First-principles data

When hexagonal intermetallic TcBe3 (P63/mmc) is calculated with DFT-r2SCAN, the atomic volume is 10 Å3/atom.
We ran r2SCAN+rVV10 on monoclinic MnC4O5N (C2/c) and found that its atomic volume is 15 Å3/atom.
When Hf4Ta2TlPbB8 (Imm2) is calculated with DFT-r2SCAN, the atomic volume is 13 Å3/atom.
When orthorhombic scandium nickel silicide Sc2NiSi6 (Cmmm) is calculated with DFT-r2SCAN, the atomic volume is 16 Å3/atom.
We ran DFT-r2SCAN on tetragonal nickel boride Ni2B (I4/mcm) and found that its atomic volume is 9 Å3/atom. As measured, it has a volume of 8.82 Å³/atom (diffraction).
We ran DFT-r2SCAN on cubic Sr3Al2Mo3O6N6 (Ia-3) and found that its atomic volume is 13 Å3/atom.
When Mo5O2S8 (Cmcm) is calculated with DFT-r2SCAN, the atomic volume is 18 Å3/atom.
We ran DFT-r2SCAN on rhombohedral rubidium erbium iridium sulfide Rb7Er6IrS14 (R-3) and found that its atomic volume is 26 Å3/atom.
When tetragonal SrCa3LuYHf8Cu3Te6 (I4/mmm) is calculated with DFT-PBEsol, the atomic volume is 25 Å3/atom.
We ran DFT-r2SCAN on Sr2ZrTi2O8 (P1) and found that its atomic volume is 13 Å3/atom.
We ran DFT-HSE06 on trigonal BiGaTeO6 (P-31c) and found that its atomic volume is 13 Å3/atom.
We ran DFT-r2SCAN on triclinic lutetium niobium tungsten oxide Lu3Nb2WO12 (P-1) and found that its atomic volume is 12 Å3/atom.
When rhombohedral Ga5Rh3GeO14 (R3) is calculated with DFT-r2SCAN, the atomic volume is 11 Å3/atom.
We ran HSEsol on tetragonal lithium beryllium gallium arsenide LiBeGa4As5 (I-4) and found that its atomic volume is 20 Å3/atom.
When monoclinic CaLaAlHfO6 (P21) is calculated with DFT-r2SCAN, the atomic volume is 12 Å3/atom.
When monoclinic zinc hafnium nitride Zn19Hf20N40 (Cm) is calculated with DFT-r2SCAN, the atomic volume is 12 Å3/atom.
When orthorhombic strontium manganese iron oxide Sr6Mn2Fe2O13 (Cmmm) is calculated with r2SCAN+U, the atomic volume is 13 Å3/atom.
When tetragonal intermetallic Au4Hg2Cd3 (I4/mmm) is calculated with DFT-r2SCAN, the atomic volume is 20 Å3/atom.
When monoclinic KLi8CuCo5Si5O20 (Cc) is calculated with r2SCAN+U, the atomic volume is 11 Å3/atom.
When Th3MnSi5 (P6/mmm) is calculated with DFT-r2SCAN, the atomic volume is 21 Å3/atom.
When hexagonal lanthanum bismuth indium nitride La2BiInN2 (P63mc) is calculated with DFT-HSE06, the atomic volume is 25 Å3/atom.
When tetragonal intermetallic SrPd4Al (P4/mmm) is calculated with DFT-r2SCAN, the atomic volume is 17 Å3/atom.
We ran DFT-r2SCAN on tetragonal La6Th2O8Te5 (I4/mmm) and found that its atomic volume is 22 Å3/atom.
When Ni4Ga3Ge4 (R-3m) is calculated with DFT (LDA), the atomic volume is 14 Å3/atom.